Relaxed structures from a DFT study of interstitial N in HfSiO4 (I41/amd)

They can include metastable forms and reference structures, such as a clean host or a free molecule. Learned potentials proposed many of the starting structures, and made any amorphous part.

A periodic cell (Hf16NO64Si16, charge -2, net moment 1 μB), relaxed in DD-RSH-CAM:
97
Lattice="6.5812 -6.5812 5.9708 6.5812 6.5812 5.9708 -6.5812 -6.5812 5.9708" pbc="T T T"
O 1.125 -2.367 2.515
O -1.199 -1.609 2.644
N 1.061 -0.181 2.75
Si 0.154 -1.498 3.612
Hf 3.283 1.688 3.74
O 3.25 -2.808 4.151
O 3.33 -0.404 4.197
O 0.059 -2.756 4.782
O -0.037 -0.434 4.922
Hf 0.02 -4.855 5.18
Si 3.327 -1.629 5.241
O -4.457 -4.972 5.644
O -2.058 -4.867 5.61
O 2.075 -4.905 5.641
O 4.455 -4.841 5.585
O 4.484 1.633 5.614
O 2.089 1.656 5.691
O 4.531 -1.679 6.311
O 2.131 -1.616 6.322
Si -3.242 -4.89 6.708
Si 3.297 -4.913 6.7
Hf 0.004 -1.623 6.659
Si 3.314 1.652 6.723
Hf 6.538 4.869 6.688
Hf 6.608 -1.765 6.756
O 6.297 -6.168 6.908
O 6.451 2.727 7.016
O 0.001 -6.117 7.124
O 0.017 -3.715 7.112
O 6.595 0.354 7.147
O 6.71 -3.886 7.173
O -3.143 -6.062 7.798
O 3.305 -6.132 7.758
O -3.267 -3.676 7.768
O 3.321 -3.728 7.801
O 3.335 0.445 7.795
O 3.314 2.858 7.796
Hf 3.313 -8.211 8.204
Hf -3.538 -8.118 8.245
Si 6.746 -5.245 8.246
Si 0.026 -4.916 8.195
Hf 3.299 -1.643 8.212
Si 6.577 1.605 8.173
O -1.232 -8.226 8.636
O 1.197 -8.23 8.637
O -1.204 -1.661 8.6
O 1.227 -1.673 8.611
O 5.387 -1.691 8.632
O 7.797 -1.653 8.659
O 5.451 -5.053 9.287
O -1.169 -4.895 9.283
O 1.245 -4.939 9.258
O 7.788 1.601 9.251
O 5.386 1.663 9.266
O 7.821 -4.602 9.409
Si -0.026 -8.241 9.701
Hf 3.362 -4.933 9.685
Si 0.008 -1.664 9.664
Si 6.579 -1.633 9.726
Hf 3.302 1.661 9.701
Hf 9.873 1.701 9.673
O 3.282 -9.417 10.119
O 3.281 -7.007 10.113
O 3.289 -2.837 10.134
O 9.893 -2.815 10.115
O 3.308 -0.43 10.102
O 9.873 -0.405 10.121
O 0.005 -0.445 10.69
O 0.001 -9.442 10.797
O -0.002 -7.04 10.777
O 0.004 -2.862 10.752
O 6.512 -2.795 10.839
O 6.56 -0.396 10.761
Hf -0.019 -11.546 11.218
Si 3.288 -8.21 11.189
Hf 0.002 -4.98 11.169
Hf 6.597 -4.904 11.201
Si 3.281 -1.618 11.199
Si 9.844 -1.616 11.19
O 2.093 -4.925 11.606
O 4.498 -4.907 11.599
O 2.041 -1.564 12.236
O 2.085 -8.218 12.269
O 4.481 -8.21 12.267
O 11.047 -1.673 12.258
O 4.453 -1.595 12.288
O 8.643 -1.621 12.265
Si 3.298 -4.899 12.681
Hf 6.519 -1.616 12.719
O 6.592 -6.129 13.14
O 6.581 -3.713 13.121
O 3.307 -6.118 13.746
O 3.317 -3.704 13.755
Hf 3.302 -8.2 14.179
Si 6.593 -4.918 14.192
O 7.813 -4.916 15.249
O 5.38 -4.917 15.253

A periodic cell (Hf16NO64Si16, charge -3), relaxed in DD-RSH-CAM with forces of up to 0.14 eV/Å left:
97
Lattice="6.5812 -6.5812 5.9708 6.5812 6.5812 5.9708 -6.5812 -6.5812 5.9708" pbc="T T T"
O -1.163 -1.642 2.666
O 1.245 -1.626 2.714
Hf 3.302 1.6 3.714
Si 0.015 -1.694 3.752
O 3.269 -2.85 4.132
O 3.315 -0.458 4.21
O -0.016 -2.903 4.819
O 0.003 -0.506 4.843
Si 3.294 -1.683 5.241
Hf -0.113 -4.985 5.266
O -4.439 -4.44 5.378
O 4.397 -4.828 5.537
O -2.234 -5.115 5.684
O 2.014 -4.962 5.669
O 2.092 1.618 5.66
O 4.509 1.636 5.656
O 2.083 -1.703 6.31
O 4.493 -1.676 6.32
Si -3.661 -5.106 6.734
Si 3.274 -4.949 6.692
Hf -0.005 -1.668 6.725
Hf 6.584 -1.681 6.711
Si 3.3 1.621 6.72
Hf 6.69 5.286 6.773
N -5.279 -5.876 6.938
O 5.698 -6.104 7.133
O -0.049 -3.765 7.14
O 6.578 0.429 7.15
O -0.007 -6.178 7.179
O 6.538 -3.7 7.19
O 6.6 2.859 7.151
O 3.187 -6.149 7.786
O -3.436 -3.821 7.807
O 3.319 -3.75 7.789
O 3.306 0.4 7.773
O 3.296 2.835 7.782
O -3.043 -6.196 7.909
Si 6.694 -5.117 8.072
Hf -3.254 -8.223 8.227
Hf 3.355 -8.224 8.179
Si 0.004 -4.954 8.238
Hf 3.294 -1.658 8.223
Si 6.585 1.656 8.213
O -1.171 -8.272 8.633
O 1.241 -8.258 8.646
O -1.21 -1.683 8.631
O 1.197 -1.673 8.615
O 7.788 -1.649 8.624
O 5.37 -1.624 8.653
O 5.452 -4.972 9.311
O -1.17 -4.895 9.338
O 1.234 -4.919 9.28
O 5.376 1.632 9.306
O 7.777 1.62 9.298
O 7.782 -4.999 9.362
Si 0.027 -8.235 9.718
Hf 3.363 -4.955 9.68
Si 0 -1.663 9.709
Si 6.589 -1.658 9.705
Hf 9.867 1.626 9.695
Hf 3.274 1.684 9.722
O 3.446 -9.363 10.027
O 3.317 -7.001 10.137
O 3.338 -2.87 10.105
O 9.881 -2.876 10.108
O 3.231 -0.469 10.133
O 9.874 -0.473 10.115
O 0.004 -0.423 10.738
O -0.026 -9.421 10.8
O 0.014 -7.011 10.77
O 6.607 -2.857 10.777
O 0.041 -2.844 10.778
O 6.593 -0.461 10.792
Hf 6.593 -4.962 11.138
Si 3.314 -8.24 11.174
Hf 0.022 -4.88 11.237
Si 3.325 -1.68 11.199
Si 9.897 -1.675 11.191
Hf 0.082 -11.539 11.331
O 4.508 -4.954 11.619
O 2.104 -4.946 11.606
O 2.092 -8.248 12.233
O 4.55 -1.681 12.25
O 4.494 -8.281 12.282
O 2.158 -1.757 12.298
O 8.678 -1.677 12.257
O 11.089 -1.687 12.266
Si 3.298 -4.971 12.69
Hf 6.607 -1.688 12.704
O 6.564 -6.186 13.09
O 6.588 -3.757 13.091
O 3.269 -6.203 13.733
O 3.304 -3.77 13.768
Hf 3.277 -8.313 14.162
Si 6.558 -4.973 14.166
O 5.326 -4.973 15.184
O 7.786 -4.992 15.19

A periodic cell (Hf16NO64Si16, charge +1), relaxed in HSE06 with forces of up to 0.49 eV/Å left:
97
Lattice="6.5812 -6.5812 5.9708 6.5812 6.5812 5.9708 -6.5812 -6.5812 5.9708" pbc="T T T"
O -1.219 -1.768 2.613
O 1.216 -1.761 2.613
Si -0.002 -1.617 3.682
Hf 3.318 1.657 3.744
O 3.315 -2.865 4.14
O 3.27 -0.433 4.127
O 0 -2.818 4.795
O -0.005 -0.384 4.753
Hf 0.002 -4.898 5.229
Si 3.292 -1.645 5.208
O -4.54 -4.953 5.634
O 4.548 -4.962 5.643
O -2.097 -4.94 5.638
O 2.101 -4.942 5.639
O 4.516 1.623 5.63
O 2.09 1.619 5.666
O 2.081 -1.634 6.281
O 4.509 -1.644 6.284
Hf 6.58 4.662 6.622
Si -3.318 -4.938 6.708
Si 3.321 -4.939 6.711
Hf 0 -1.644 6.678
Hf 6.579 -1.639 6.679
Si 3.31 1.629 6.721
O 6.627 -6.365 6.899
O 0 -6.13 7.109
O 0 -3.714 7.114
O 6.579 -3.729 7.056
O 6.581 0.365 7.144
O 6.582 2.725 7.094
O -3.388 -6.14 7.8
O 3.39 -6.14 7.805
O -3.295 -3.723 7.78
O 3.294 -3.721 7.779
O 3.323 0.423 7.799
O 3.311 2.849 7.786
N 6.571 -6.142 8.082
Hf -3.301 -8.237 8.198
Hf 3.299 -8.237 8.194
Si -0.001 -4.926 8.186
Hf 3.282 -1.653 8.198
Si 6.581 1.563 8.226
Si 6.57 -4.438 8.464
O -1.217 -8.211 8.6
O 1.215 -8.211 8.601
O -1.216 -1.672 8.581
O 1.213 -1.669 8.583
O 5.376 -1.692 8.63
O 7.785 -1.691 8.628
O -1.213 -4.957 9.262
O 1.209 -4.956 9.264
O 5.371 1.635 9.289
O 7.792 1.634 9.289
O 5.32 -4.579 9.428
O 7.829 -4.599 9.415
Si -0.002 -1.665 9.648
Si -0.001 -8.231 9.663
Hf 3.258 -4.923 9.714
Si 6.581 -1.607 9.717
Hf 3.303 1.641 9.695
Hf 9.86 1.64 9.7
O 3.266 -9.445 10.109
O 3.31 -7.015 10.099
O 3.241 -2.854 10.115
O 9.916 -2.856 10.117
O 3.283 -0.431 10.106
O 9.879 -0.431 10.105
O -0.001 -9.445 10.731
O -0.001 -2.914 10.715
O -0.004 -0.453 10.7
O -0.001 -7.035 10.758
O 6.585 -2.786 10.841
O 6.581 -0.381 10.763
Hf 0.002 -11.499 11.065
Si 3.287 -8.227 11.18
Hf -0.003 -5.006 11.153
Si 3.278 -1.639 11.183
Si 9.884 -1.639 11.183
Hf 6.579 -4.892 11.279
O 2.061 -4.959 11.601
O 4.487 -4.963 11.641
O 2.052 -1.663 12.245
O 11.112 -1.657 12.244
O 2.07 -8.227 12.255
O 4.498 -8.217 12.254
O 4.483 -1.624 12.269
O 8.68 -1.622 12.27
Si 3.267 -4.952 12.694
Hf 6.583 -1.607 12.674
O 6.579 -6.149 13.092
O 6.58 -3.71 13.107
O 3.255 -6.158 13.772
O 3.267 -3.733 13.76
Hf 3.296 -8.235 14.172
Si 6.581 -4.937 14.158
O 5.364 -4.931 15.223
O 7.798 -4.932 15.223

A periodic cell (Hf16NO64Si16, charge +1), relaxed in DD-RSH-CAM with forces of up to 0.40 eV/Å left:
97
Lattice="6.5812 -6.5812 5.9708 6.5812 6.5812 5.9708 -6.5812 -6.5812 5.9708" pbc="T T T"
O -1.212 -1.763 2.613
O 1.209 -1.757 2.614
Si -0.002 -1.622 3.68
Hf 3.315 1.658 3.745
O 3.314 -2.857 4.143
O 3.273 -0.441 4.129
O -0.004 -0.397 4.75
O 0 -2.815 4.794
Hf 0.001 -4.9 5.224
Si 3.293 -1.644 5.209
O 4.541 -4.959 5.644
O -4.532 -4.95 5.636
O -2.106 -4.94 5.639
O 2.111 -4.942 5.639
O 4.51 1.624 5.632
O 2.097 1.625 5.669
O 2.09 -1.637 6.281
O 4.503 -1.642 6.283
Hf 6.581 4.66 6.619
Si -3.318 -4.935 6.709
Si 3.322 -4.936 6.71
Hf -0.001 -1.645 6.672
Hf 6.58 -1.635 6.684
Si 3.31 1.63 6.722
O 6.635 -6.365 6.896
O 0 -6.124 7.111
O 0 -3.723 7.114
O 6.577 -3.729 7.07
O 6.58 0.371 7.148
O 6.582 2.719 7.094
O -3.381 -6.132 7.796
O 3.383 -6.131 7.802
O -3.297 -3.729 7.78
O 3.294 -3.728 7.778
O 3.32 0.432 7.798
O 3.311 2.841 7.786
N 6.573 -6.142 8.072
Hf -3.303 -8.24 8.198
Hf 3.301 -8.238 8.2
Si -0.002 -4.927 8.185
Hf 3.282 -1.651 8.198
Si 6.582 1.566 8.225
Si 6.568 -4.442 8.466
O -1.209 -8.213 8.602
O 1.207 -8.213 8.602
O -1.209 -1.671 8.582
O 1.205 -1.668 8.582
O 5.383 -1.687 8.634
O 7.778 -1.686 8.632
O -1.205 -4.955 9.261
O 1.2 -4.955 9.263
O 5.377 1.633 9.286
O 7.786 1.633 9.287
O 5.33 -4.589 9.427
O 7.818 -4.611 9.413
Si -0.002 -1.663 9.646
Si -0.001 -8.231 9.663
Hf 3.261 -4.922 9.721
Si 6.581 -1.605 9.718
Hf 3.305 1.642 9.695
Hf 9.859 1.64 9.696
O 3.268 -9.437 10.112
O 3.306 -7.021 10.101
O 3.245 -2.848 10.115
O 9.911 -2.849 10.117
O 3.283 -0.438 10.109
O 9.879 -0.44 10.108
O -0.001 -9.437 10.731
O -0.001 -2.905 10.711
O -0.005 -0.461 10.699
O -0.002 -7.041 10.756
O 6.586 -2.778 10.839
O 6.581 -0.388 10.764
Hf 0.003 -11.492 11.06
Si 3.286 -8.226 11.18
Hf -0.002 -5.007 11.152
Si 3.278 -1.642 11.182
Si 9.885 -1.642 11.183
Hf 6.578 -4.895 11.283
O 2.067 -4.957 11.604
O 4.48 -4.958 11.645
O 2.059 -1.67 12.241
O 11.105 -1.664 12.241
O 2.075 -8.225 12.253
O 4.489 -8.22 12.252
O 4.475 -1.627 12.267
O 8.689 -1.624 12.269
Si 3.267 -4.952 12.695
Hf 6.582 -1.609 12.677
O 6.58 -6.14 13.093
O 6.581 -3.72 13.107
O 3.257 -6.151 13.771
O 3.267 -3.741 13.76
Hf 3.296 -8.233 14.168
Si 6.58 -4.938 14.159
O 5.373 -4.929 15.224
O 7.789 -4.93 15.223

A periodic cell (Hf16NO64Si16, charge +4, atomic moments summing to 0.9 μB), relaxed in r2SCAN with forces of up to 0.32 eV/Å left:
97
Lattice="6.5812 -6.5812 5.9708 6.5812 6.5812 5.9708 -6.5812 -6.5812 5.9708" pbc="T T T"
O -1.24 -1.619 2.614
O 1.176 -1.59 2.663
Si -0.054 -1.588 3.718
Hf 3.285 1.574 3.811
O 3.233 -2.884 4.171
O 3.268 -0.466 4.191
O -0.046 -2.819 4.773
O -0.033 -0.403 4.822
Hf 0.08 -4.832 5.074
Si 3.263 -1.678 5.271
O -2.028 -5.11 5.546
O 2.036 -4.972 5.643
O 4.445 -4.903 5.614
O 4.505 1.644 5.622
O 2.077 1.65 5.624
O -4.501 -4.871 5.965
O 2.046 -1.665 6.327
O 4.485 -1.676 6.33
Si -2.006 -6.214 6.704
Si 3.248 -4.934 6.724
Hf -0.014 -1.622 6.724
Hf 6.534 -1.591 6.702
Si 3.294 1.647 6.702
Hf 6.56 4.953 6.682
O 0.01 -3.737 7.048
O 6.553 -6.113 7.081
O 6.562 -3.694 7.145
O 6.609 0.457 7.077
O 6.608 2.894 7.08
O -0.392 -6.156 7.212
O -3.486 -3.722 7.506
O 3.286 -6.165 7.769
O 3.273 -3.727 7.81
O 3.301 0.435 7.781
O 3.292 2.863 7.784
O -3.101 -6.198 7.871
Si 6.617 1.679 8.137
Hf 3.304 -8.212 8.185
Si 6.572 -4.941 8.213
Si -0.044 -4.819 8.232
Hf 3.269 -1.654 8.209
Hf -3.39 -8.301 8.335
O -1.244 -8.309 8.569
O 1.2 -8.206 8.588
O 1.2 -1.667 8.608
O -1.238 -1.641 8.613
O 5.349 -1.564 8.646
O 7.793 -1.629 8.595
O 1.197 -4.977 9.231
O 7.844 -4.944 9.229
O 5.407 1.675 9.218
O 7.824 1.705 9.235
O 5.375 -4.94 9.297
O -1.278 -4.758 9.267
Hf 3.366 1.653 9.591
Si -0.037 -8.23 9.675
Hf 3.3 -4.941 9.688
Si -0.01 -1.631 9.688
Si 6.588 -1.603 9.703
Hf 9.878 1.645 9.689
O 9.851 -2.875 9.997
O 3.314 -7.018 10.075
O 3.335 -2.837 10.147
O 3.124 -0.363 10.107
O 9.875 -0.422 10.1
O 3.283 -9.491 10.16
O -0.084 -6.989 10.729
O 0 -9.435 10.783
O 0.027 -2.841 10.769
O 6.567 -2.84 10.789
O 0 -0.403 10.765
O 6.663 -0.396 10.809
Si 9.895 -1.69 11.131
Si 3.179 -1.595 11.145
Hf -0.166 -11.51 11.174
Si 3.298 -8.209 11.165
Hf 0.011 -4.911 11.166
Hf 6.574 -4.946 11.19
O 2.086 -4.918 11.567
O 4.524 -4.926 11.605
O 2.053 -8.143 12.233
O 8.691 -1.687 12.243
O 11.095 -1.684 12.221
O 4.516 -1.247 12.164
O 4.47 -8.218 12.299
O 2.095 -1.645 12.329
N 2.238 -10.451 12.621
Si 3.294 -4.889 12.652
Hf 6.721 -1.78 12.675
O 6.622 -6.155 13.126
O 6.627 -3.751 13.104
O 3.329 -3.675 13.732
O 3.271 -6.082 13.766
Hf 3.284 -8.055 14.171
Si 6.631 -4.955 14.216
O 5.365 -4.933 15.249
O 7.816 -4.913 15.35

A periodic cell (Hf16NO64Si16, charge +4, atomic moments summing to 0.9 μB), relaxed in r2SCAN with forces of up to 0.11 eV/Å left:
97
Lattice="6.5812 -6.5812 5.9708 6.5812 6.5812 5.9708 -6.5812 -6.5812 5.9708" pbc="T T T"
N 1.083 0.57 2.161
O -1.179 -1.679 2.605
O 1.245 -1.638 2.675
Si -0.011 -1.652 3.738
Hf 3.455 1.64 3.724
O 3.313 -0.432 4.116
O 3.367 -2.874 4.168
O 0.002 -2.854 4.816
O -0.02 -0.387 4.761
Hf -0.004 -4.926 5.21
Si 3.334 -1.635 5.225
O 2.061 1.626 5.521
O 4.572 -5.105 5.627
O -2.08 -4.911 5.597
O 4.515 1.653 5.621
O -4.553 -4.942 5.678
O 2.101 -4.892 5.662
O 2.095 -1.658 6.309
O 4.539 -1.56 6.332
Hf 6.681 -1.569 6.565
Si 3.34 -5.048 6.665
Si -3.275 -4.925 6.686
Hf -0.011 -1.649 6.714
Si 3.246 1.669 6.652
Hf 6.585 4.778 6.691
O 6.399 -3.671 7.039
O 0.018 -6.141 7.087
O 0.013 -3.702 7.123
O 6.545 0.394 7.136
O 6.617 2.805 7.114
O 6.65 -6.16 7.45
O -3.211 -6.177 7.747
O 3.694 -3.713 7.682
O 3.257 2.868 7.744
O 3.29 -6.132 7.847
O -3.284 -3.756 7.82
O 3.253 0.465 7.764
Hf -3.229 -8.279 8.196
Hf 3.305 -8.249 8.18
Si 0.048 -4.932 8.171
Si 5.301 -3.648 8.197
Hf 3.156 -1.506 8.196
Si 6.584 1.603 8.22
O 7.78 -1.631 8.544
O -1.187 -8.197 8.572
O 1.248 -8.201 8.574
O -1.219 -1.609 8.647
O 1.184 -1.603 8.627
O 5.362 -2.04 8.71
O 7.811 -5.166 9.008
O -1.149 -4.954 9.282
O 1.261 -4.895 9.252
O 5.353 1.637 9.266
O 7.791 1.626 9.306
O 5.318 -4.734 9.364
Si 0.034 -8.192 9.633
Si 6.698 -1.687 9.728
Si -0.02 -1.596 9.737
Hf 9.867 1.625 9.695
Hf 3.302 1.66 9.676
Hf 3.22 -5.032 9.829
O 3.316 -9.466 10.079
O 3.347 -7.047 10.127
O 3.204 -2.887 10.059
O 9.876 -2.881 10.103
O 3.313 -0.444 10.083
O 9.85 -0.445 10.101
O 0.029 -9.405 10.711
O 0.058 -6.982 10.727
O 6.539 -0.45 10.733
O 0 -2.863 10.772
O 6.761 -2.921 10.761
O 0.021 -0.41 10.868
Hf 0.009 -11.444 11.082
Si 3.345 -8.279 11.182
Hf 0.002 -4.933 11.181
Si 3.283 -1.683 11.167
Si 9.885 -1.655 11.18
Hf 6.513 -4.94 11.277
O 2.05 -4.992 11.634
O 4.473 -4.957 11.656
O 2.114 -8.271 12.237
O 4.525 -1.728 12.221
O 4.533 -8.264 12.284
O 2.081 -1.648 12.278
O 8.676 -1.618 12.262
O 11.111 -1.644 12.258
Si 3.259 -4.964 12.731
Hf 6.606 -1.637 12.667
O 6.585 -6.149 13.088
O 6.578 -3.721 13.085
O 3.272 -6.18 13.788
O 3.255 -3.742 13.791
Hf 3.315 -8.239 14.183
Si 6.584 -4.932 14.166
O 5.371 -4.923 15.245
O 7.799 -4.933 15.248

A periodic cell (Hf16NO64Si16, charge +4, atomic moments summing to 0.9 μB), relaxed in r2SCAN with forces of up to 0.11 eV/Å left:
97
Lattice="6.5812 -6.5812 5.9708 6.5812 6.5812 5.9708 -6.5812 -6.5812 5.9708" pbc="T T T"
N 1.075 0.562 2.317
O -1.18 -1.653 2.629
O 1.241 -1.726 2.702
Si -0.011 -1.662 3.763
Hf 3.449 1.642 3.757
O 3.294 -0.436 4.142
O 3.374 -2.88 4.199
O 0.006 -0.383 4.771
O -0.025 -2.856 4.852
Hf -0.01 -4.932 5.239
Si 3.329 -1.638 5.253
O -2.082 -4.938 5.633
O 2.055 1.625 5.552
O 4.508 1.646 5.648
O 4.567 -5.117 5.659
O -4.55 -4.916 5.688
O 2.095 -4.894 5.687
O 2.089 -1.667 6.336
O 4.533 -1.558 6.36
Hf 6.677 -1.575 6.59
Si 3.332 -5.053 6.692
Si -3.284 -4.925 6.711
Hf -0.015 -1.657 6.743
Si 3.241 1.665 6.682
Hf 6.586 4.771 6.725
O 0.02 -6.146 7.113
O 6.38 -3.672 7.055
O 6.599 2.794 7.138
O 0.008 -3.707 7.154
O 6.541 0.385 7.168
O 6.811 -6.166 7.411
O 3.685 -3.717 7.71
O -3.299 -6.181 7.774
O -3.257 -3.757 7.844
O 3.248 0.461 7.793
O 3.255 2.864 7.773
O 3.276 -6.136 7.875
Hf -3.238 -8.289 8.224
Hf 3.303 -8.251 8.207
Si 0.042 -4.939 8.199
Si 5.293 -3.655 8.223
Hf 3.151 -1.511 8.223
Si 6.578 1.597 8.249
O -1.194 -8.192 8.6
O 1.244 -8.208 8.602
O 7.777 -1.645 8.572
O 5.358 -2.048 8.738
O -1.222 -1.611 8.676
O 1.18 -1.607 8.655
O 7.805 -5.005 8.969
O -1.159 -4.972 9.306
O 1.252 -4.899 9.284
O 5.348 1.632 9.297
O 7.787 1.627 9.333
O 5.316 -4.753 9.38
Si 0.028 -8.195 9.659
Hf 9.863 1.621 9.724
Hf 3.295 1.657 9.706
Si 6.693 -1.695 9.755
Si -0.024 -1.601 9.767
Hf 3.215 -5.036 9.854
O 3.328 -9.469 10.106
O 3.206 -2.893 10.087
O 9.87 -2.884 10.132
O 3.304 -0.449 10.111
O 9.845 -0.45 10.129
O 3.335 -7.05 10.154
O 0.021 -9.41 10.734
O 0.057 -6.986 10.756
O -0.007 -2.87 10.798
O 6.75 -2.926 10.793
O 6.537 -0.456 10.758
O 0.019 -0.416 10.899
Hf 0.004 -11.449 11.113
Si 3.343 -8.281 11.209
Hf -0.003 -4.938 11.21
Si 3.28 -1.688 11.194
Si 9.882 -1.659 11.21
Hf 6.508 -4.945 11.308
O 2.046 -4.994 11.663
O 4.469 -4.965 11.679
O 2.112 -8.283 12.264
O 4.531 -8.252 12.311
O 2.078 -1.668 12.303
O 4.519 -1.721 12.252
O 8.671 -1.624 12.29
O 11.107 -1.649 12.287
Hf 6.602 -1.641 12.695
Si 3.256 -4.97 12.758
O 6.579 -6.153 13.113
O 6.568 -3.726 13.116
O 3.265 -6.184 13.816
O 3.261 -3.749 13.819
Hf 3.313 -8.241 14.211
Si 6.577 -4.938 14.195
O 5.367 -4.933 15.276
O 7.794 -4.94 15.272

A periodic cell (Hf16NO64Si16, atomic moments summing to 0.8 μB), relaxed in r2SCAN with forces of up to 0.13 eV/Å left:
97
Lattice="6.5812 -6.5812 5.9708 6.5812 6.5812 5.9708 -6.5812 -6.5812 5.9708" pbc="T T T"
O 0.797 0.357 0.905
O -1.256 -1.803 2.697
O 1.192 -1.65 2.65
Si -0.022 -1.657 3.735
Hf 3.262 1.651 3.715
O 3.283 -2.854 4.149
O 3.265 -0.419 4.127
O 0.034 -2.848 4.841
O -0.055 -0.402 4.775
Hf 0.015 -4.919 5.227
Si 3.277 -1.63 5.216
O -4.439 -4.796 5.541
O -2.043 -4.916 5.638
O 2.096 -4.946 5.637
O 4.542 -4.93 5.64
O 2.055 1.637 5.634
O 4.487 1.647 5.626
O 2.063 -1.613 6.299
O 4.498 -1.631 6.292
Si -3.283 -4.909 6.69
Si 3.314 -4.929 6.715
Hf -0.013 -1.638 6.707
Hf 6.567 -1.621 6.709
Si 3.274 1.643 6.709
Hf 6.576 4.905 6.707
O 0.002 -6.135 7.127
O 0.003 -3.705 7.136
O 6.569 -3.728 7.097
O 6.569 0.428 7.135
O 6.583 2.846 7.11
N 6.14 -6.263 7.475
O -3.288 -6.143 7.757
O 3.323 -6.135 7.811
O -3.313 -3.715 7.794
O 3.275 -3.703 7.78
O 3.293 0.432 7.795
O 3.261 2.859 7.787
Hf -3.308 -8.229 8.195
Hf 3.291 -8.229 8.205
Si -0.019 -4.922 8.208
Hf 3.272 -1.636 8.207
Si 6.584 1.649 8.208
Si 6.469 -4.773 8.318
O -1.231 -8.207 8.614
O 1.207 -8.201 8.617
O -1.237 -1.653 8.598
O 1.195 -1.62 8.619
O 5.355 -1.646 8.626
O 7.78 -1.645 8.614
O -1.242 -4.929 9.278
O 1.19 -4.925 9.293
O 7.741 -4.884 9.305
O 5.373 1.664 9.288
O 7.8 1.658 9.287
O 5.297 -4.692 9.408
Si -0.013 -8.2 9.687
Hf 3.244 -4.915 9.725
Si -0.032 -1.634 9.688
Si 6.574 -1.623 9.706
Hf 9.871 1.649 9.711
Hf 3.313 1.672 9.686
O 3.268 -9.417 10.093
O 3.291 -6.988 10.118
O 9.846 -2.863 10.108
O 3.271 -2.844 10.09
O 3.268 -0.412 10.134
O 9.877 -0.431 10.116
O -0.081 -0.408 10.747
O -0.006 -9.421 10.76
O -0.017 -6.995 10.778
O -0.025 -2.858 10.758
O 6.602 -2.82 10.807
O 6.578 -0.399 10.771
Hf 0.052 -11.474 11.113
Si 3.276 -8.214 11.184
Hf -0.027 -4.923 11.192
Hf 6.553 -4.904 11.226
Si 3.29 -1.652 11.19
Si 9.863 -1.65 11.193
O 2.051 -4.93 11.616
O 4.481 -4.933 11.647
O 2.057 -8.212 12.263
O 4.491 -8.231 12.265
O 2.096 -1.774 12.272
O 11.069 -1.692 12.276
O 4.515 -1.637 12.26
O 8.648 -1.62 12.274
Si 3.26 -4.934 12.706
Hf 6.58 -1.62 12.682
O 6.561 -6.143 13.092
O 6.576 -3.703 13.099
O 3.261 -6.154 13.778
O 3.285 -3.726 13.792
Hf 3.275 -8.224 14.176
Si 6.57 -4.926 14.164
O 5.362 -4.912 15.247
O 7.791 -4.932 15.235
